PET-MAD-S 1.6 (machine-learned potential) predicts that Sr7CaN4 [R3m] has an elastic stiffness c44 of 2.94 GPa and a Poisson's ratio (Voigt–Reuss–Hill average) of 0.324.
QSGW predicts that Mg₂GaBiO₆ [R3] (-4.5% biaxial strain in the (10-10) plane) has a calculated bandgap energy of 4.14 eV.
PBEsol+DMFT gives Mg₂NiN₂ [C2/m] (+1.5% biaxial strain in the (001) plane) a maximum dynamically screened moment of a d shell in the paramagnetic state of 0.055 μB, a highest instantaneous on-site magnetic moment of the d electrons of 1.055 μB and a quasiparticle mass enhancement 1/Z of 1.265.
DFT-PBEsol predicts that Ta₄ZrVN₆ [P6̄] has a bulk modulus of 301 GPa.
DFT-PBEsol gives FeNiZn₂ [P4/mmm] a polycrystalline longitudinal sound velocity of 5.444 km s⁻¹, a polycrystalline shear wave velocity of 2.853 km s⁻¹ and a θ_D^el of 417.6 K.
GFN1-xTB (tight binding) gives Al6P2As3Sb [Pmm2] (remark: without LO-TO splitting) a highest-frequency Γ mode without LO–TO splitting of 431 cm-1.
DFT-r2SCAN gives Mg7ZnSi4 [P-43m] a lowest zone-center optical phonon frequency (negative if imaginary) of 98.81 cm-1.
DFT-r2SCAN predicts that Cd₄ZnSe₂Te₃ [Imm2] has a CBM effective mass of 0.09 m_e.
r2SCAN+D3(BJ)-ATM predicts that CsHgInBr₆ [P312] has a lowest zone-center optical phonon frequency (negative if imaginary) of 28.25 cm-1, a ⟨ε_∞⟩ of 3.178 and a zero-frequency electronic refractive index (directional average) of 1.783.
HISS predicts that Mg₃Hf₂TiIr₃Ga₃ [Imm2] has a calculated bandgap energy of 1.68 eV.
DFT-r2SCAN gives CsMgAs [P4/nmm] a lowest zone-center optical phonon frequency (negative if imaginary) of 57.68 cm-1, a direction-averaged lattice contribution to the thermal conductivity at 300 K of 2.414 W m-1 K-1, a κ_lat ⊥ c at 300 K of 3.236 W m-1 K-1 and an average κ_L at 300 K (isotopically pure) of 2.449 W m-1 K-1.
B1WC predicts that MgHfN₂ [R3̄m] has a calculated bandgap energy of 2.29 eV.
DFT-PBEsol gives TiNi6In [P4/mmm] an elastic stiffness c33 of 260.8 GPa, an elastic stiffness c44 of 120.4 GPa, a Poisson's ratio (Voigt–Reuss–Hill average) of 0.309, a polycrystalline longitudinal sound velocity of 5.869 km s⁻¹, a polycrystalline shear wave velocity of 3.083 km s⁻¹ and a θ_D^el of 450.3 K.
DFT-r2SCAN gives orthorhombic Cu₂GeSe₃ [Imm2] (+1% biaxial strain in the (010) plane) (remark: without LO-TO splitting) a highest-frequency Γ mode without LO–TO splitting of 267 cm-1.
evGW0@r2SCAN predicts that BiSbTe₅ [Cm] has a calculated lowest direct bandgap of 0.762 eV.
rSCAN predicts that TiRh2Al3 [P4/mmm] has a density of states within about 0.2 eV of the Fermi energy of 0.401 states/eV per atom.
HSE12 predicts that PdAl₂ [Fm3̄m] (+2.25% shear strain between [110] and [001]) has a calculated bandgap energy of 0.00 eV.
DFT-HSE06 predicts that LaPt2Zn3 [P6/mmm] has a lowest zone-center optical phonon frequency (negative if imaginary) of 90.05 cm-1.
MACE-MPA-0 (machine-learned potential) gives Cr₄Ga [I4/m] an E_form of 0.02 eV atom⁻¹.
DFT-HSE06 predicts that Ti₂Se₃ [R3̄c] (+1% biaxial strain in the (0001) plane) has an energy difference ΔE with respect to the unstrained lattice of 1.436 meV atom⁻¹ and a mean in-plane stress (negative in compression) of 1.095 GPa.
DFT-PBEsol predicts that BaCaFe [P2₁/m] has a density of states within about 0.2 eV of the Fermi energy of 1.160 states/eV per atom, a spin polarization around the Fermi energy of -40.99 % and a highest spin moment of any atom of 2.110 μB.
DFT-r2SCAN predicts that GeP₂ [Pa3̄] has a mean atomic volume of 17.7 Å³/atom.
DFT-HSE06 predicts that Mg5Y [Cmmm] (+3.6% shear strain between [001] and [100]) has a density of states within about 0.2 eV of the Fermi energy of 0.457 states/eV per atom, an energy difference ΔE with respect to the unstrained lattice of 3.454 meV atom⁻¹ and a shear stress component of 1.237 GPa.
DFT-PBEsol gives NbMo₂RuN₄ [P3m1] a mean atomic volume of 10.0 Å³/atom.
Experimentally, SiO2 (P42/mnm) has an optical gap of 8.75 eV (single crystal, 290 K, optical absorption threshold). DFT-HSE06 gives moganite (SiO₂) a calculated lowest direct bandgap of 7.861 eV.
DFT-r2SCAN predicts that Ca2RuN2 [I4/mmm] (on the lattice of Ba2RuN2) has a mean nearest-neighbour distance of 2.248 Å and an avg. NN distance at the Ca site (5 neighbors) of 2.929 Å.
optB88-vdW predicts that CaMnSn [P4/nmm] has a net spin moment of 0.00 Bohr magnetons per atom.
DFT-PBEsol gives In₂BP₃ [I4̄m2] an E_form of 0.05 eV atom⁻¹.
DFT-r2SCAN predicts that Cs2BaH4 [I4/mmm] (remark: without LO-TO splitting) has a highest-frequency Γ mode without LO–TO splitting of 1009 cm-1.
DFT-r2SCAN gives Cd2Zn3S2Se3 [Imm2] a mean atomic volume of 23.7 Å³/atom.
DFT-PBEsol gives KIrS₂ [R3̄m] a lowest zone-center optical phonon frequency (negative if imaginary) of 109.1 cm-1, a ⟨ε_∞⟩ of 9.118 and a zero-frequency electronic refractive index (directional average) of 3.019.
HSE06+D3 gives BSe [Fmm2] a calculated lowest direct bandgap of 4.076 eV.